DFT-PBEsol gives ScInN2 in P-4m2 (-1.2% uniaxial strain along [001]) a calculated E_gap of 1.27 eV. Experimentally, CaO (Fm-3m) at ambient pressure has a band gap of 7.0 eV. PBE0@PBE predicts that CaO (under 4 GPa) has a calculated E_gap of 6.35 eV. HSE06@PBE predicts that antifluorite Rb2Se (+2.4% biaxial strain parallel to (001), zero out-of-plane strain) has a calculated direct gap E_g,dir of 2.795 eV. DFT-PBEsol gives AgNiAl3 in P3m1 a calculated density of 5.373 g/cm^3, a mean nearest-neighbour distance of 2.473 Å, a unit-cell edge length a of 4.166 Å, a lattice parameter c of 5.089 Å and a ⟨d⟩ from the Ag site to its 11 NNs of 2.696 Å. In the lab, AgCl (Fm-3m) shows a bulk modulus of 44 GPa. DFT-PBEsol predicts that NaCl-type AgCl (rock-salt (B1) input geometry) has a bulk elastic modulus of 57 GPa. DFT-PBEsol gives Zr2HfN3 in P-3m1 (lattice parameters set to Zr2TiN3 values) a (ρλ)_c of 7.433 10⁻¹⁶ Ω m². When InSb (phase not stated) is measured, the bulk modulus is 47.9 GPa (77.6 K, from single-crystal elastic constants). DFT-PBEsol gives wurtzite InSb (Cmc2₁ starting structure) a bulk elastic modulus of 43 GPa. DFT-PBEsol gives HfTiCN in P3m1 an E_f of -1.23 eV/atom.